First-principles data

Crystal	Symmetry	System	Functional	Remark	Result	expt.
Al3 Co1 Eu1 Mg1	#51	-	PBE+U	-	net moment 0.00 μB/atom	-
fluorite iridium dioxide	-	-	r2SCAN meta-GGA	doubtful: the cell is unstable against strain in DFT	elastic constant C11 518.4 GPa; elastic constant C12 214.6 GPa; elastic constant C44 -38.97 GPa	-
P2 Pt1 Sn3	#1	-	DFT (PBEsol)	-	density of states within about 0.4 eV of the Fermi level 0.180 states/eV per atom	-
B2 Ga1 N3	#44	-	rSCAN	doubtful: it includes the strain energy of another functional's geometry	energy of formation -0.92 eV/atom	-
Hf2 N4 Si1	#122	-	DFT (PBE)	-	calculated band gap 1.62 eV	-
Al10 Nb1 W1	#148	uniaxially strained by -1% along [0001]	r2SCAN meta-GGA	-	volume 15.4 Å³/atom	-
SnO2 (stannic oxide)	#154	-	DFT (PBE)	doubtful	hole mass (harmonic mean over directions) 3.971 m_e	-
beta-cristobalite silicon dioxide	#122	+1.5% biaxial strain parallel to (001), zero out-of-plane strain	DFT (PBE)	-	lowest optical phonon at the zone centre (negative if imaginary) 108.3 cm⁻¹; mean electronic relative permittivity 2.167; long-wavelength refractive index (mean over directions) 1.472; birefringence (extraordinary less ordinary index) 0.000	unstrained SiO2 (amorphous): electronic permittivity = 2.25, refractive index = 1.458 (fibre core); unstrained SiO2 (quartz (amethyst), P3121): size of the birefringence = 0.009 (single crystal)
C2 Ge4 Si5 Zr1	#6	-	PET-MAD-S 1.6 (machine-learned potential)	-	energy of formation 0.15 eV/atom	-
ordered AlP0.2As0.4Sb0.4	#160	using the Ga5PAs2Sb2 cell parameters	r2SCAN meta-GGA	-	calculated band gap 0.72 eV	-
rock-salt quicklime	-	at 4 GPa	PET-OMAD-S (machine-learned potential)	-	volume 13.1 Å³/atom	CaO (Fm-3m) at ambient pressure: volume = 13.91 Å³/atom (diffraction)
zinc-blende AlP	F-43m	-	r2SCAN meta-GGA	-	energy relative to the wurtzite structure -5.40 meV/atom	-
alpha-lithia	-	+2% (111) biaxial strain	rigid-ion Morse (force field)	-	lowest optical phonon at the zone centre (negative if imaginary) 452.0 cm⁻¹	-
Mo1 O12 Se3	#75	-	HSE06 hybrid DFT	-	calculated smallest direct gap 1.153 eV	-
beta-Sn3N4	P63/m	-1% uniaxial strain along [0001]	DFT (PBEsol)	-	lattice constant a 8.856 Å; lattice constant c 3.401 Å; density 5.926 g/cm³; mean distance to the nearest neighbour 2.027 Å; shortest distance from Sn to its first shell of neighbours 2.025 Å; longest distance from Sn to its first shell of neighbours 2.062 Å	unstrained Sn3N4 (γ, spinel, Fd-3m): density = 7.42 g/cm³
As1 P1 Pd2 Sr1	#99	-	DFT (PBE)	-	calculated band gap 0.00 eV	-